1. Sr₃IrO₅ (C2/c, #15): DFT-r2SCAN theoretical density 6.70 g/cc, decomposition energy (negative if stable) 30 meV/atom, cohesion energy 5.32 eV atom⁻¹
2. Cr₂ReC (R3̄m, #166): DFT-r2SCAN theoretical density 11.46 g/cc, decomposition energy (negative if stable) 110 meV/atom, cohesion energy 5.46 eV atom⁻¹, electronic DOS g(EF) 0.74 per eV per atom
3. NiCoTe3 (P2/m): r2SCAN+rVV10 heat of formation -0.20 eV atom⁻¹
4. Sc3ZrO5N (I212121): r2SCAN+rVV10 G 88 GPa, elastic modulus (E) 229 GPa
5. LiLuPtSn (F4̄3m, #216): G₀W₀@HSE06 with spin-orbit coupling E_inv (G0W0, negative for inverted bands) 2.17 eV, classification margin from one-shot GW 2.17 eV
6. Sc₃Ag (I4/mcm, #140): DFT-r2SCAN theoretical density 4.55 g/cc, cohesion energy 3.87 eV atom⁻¹, electronic DOS g(EF) 0.247 per eV per atom
7. Rb₂CaMn₄P₄ (I4/mmm, #139): r2SCAN+rVV10 volume 21.2 Å^3/atom
8. Co(IO3)4 (P21): r2SCAN+U volume 14.6 Å^3/atom
9. NiPd₂Ag (P4/mmm, #123): DFT-r2SCAN magnetic moment per atom 0.34 Bohr magnetons per atom
10. Sr₂Sc₂Se₅ (Cmc2₁, #36): DFT-r2SCAN magnetic moment per atom 0.00 Bohr magnetons per atom
11. KGaTe2 (I213): DFT-HSE06 calculated minimum direct band gap 1.48 eV, calculated energy gap including spin-orbit interaction 1.30 eV, theoretical density 4.17 g/cc, decomposition energy (negative if stable) 200 meV/atom
12. lithium niobate-type zinc metagermanate: DFT-r2SCAN bulk modulus 226 GPa
13. BaSO₄ (barium sulfate) (Cmcm, #63): DFT-r2SCAN magnetic moment per atom 0.00 Bohr magnetons per atom
14. LiRuGe (Cmcm, #63): r2SCAN with the coupling to phonons γ (r2SCAN) 2.56 mJ/(mol K²)
15. perovskite BaZrS3 (Pnma): DD-RSH-CAM with spin-orbit coupling calculated energy gap 1.94 eV; vs experiment: band gap = 1.78 eV (powder, diffuse reflectance)
16. AlCr7O12 (P3): r2SCAN+U heat of formation -2.46 eV atom⁻¹
17. claudetite I (arsenic trioxide): HSE06+D3 volume 15.8 Å^3/atom; vs experiment: volume = 16.25 Å³/atom (100 K, diffraction)
18. kesterite Cu2ZnSiS4 (I-4): diffusion Monte Carlo on cohesion (with LDA's fixed nodes) DMC cohesive energy 3.60 eV atom⁻¹
19. Re(NH₃)₂O(OH)₂·2H₂O (C2, #5): HSE06+D3 calculated minimum direct band gap 2.06 eV, theoretical density 3.47 g/cc, decomposition energy (negative if stable) 59 meV/atom
20. As₄Te₄ (001) surface (P2₁/c, #14): r2SCAN+rVV10 surface energy 0.24 J/m2
21. Sr₄Ti₄O₁₁ (Amm2, #38): PBEsol+DMFT at 600 K, paramagnetic DMFT mass enhancement 1.23, Sommerfeld coefficient γ per formula unit from DMFT 26.6 mJ/(mol K²), equal-time local moment from DMFT 1.28 Bohr magnetons, long-time local moment from DMFT 0.19 Bohr magnetons, band gap of the paramagnetic state from DMFT 0.0 eV
22. Na₃AgPd₂Te₄ (Pmn2₁, #31): DD-r2SCANH with spin-orbit coupling offset of the lowest direct gap above the band gap computed with DD-r²SCANH 0.41 eV
23. Mn₂ZnSn (Cmcm, #63): r2SCAN+rVV10 bulk modulus 78 GPa
24. NaCa₃Mn₄Te₈ (P3̄m1, #164): DFT-r2SCAN (remark: the magnetic order is undecided) magnetic moment per atom 0.00 Bohr magnetons per atom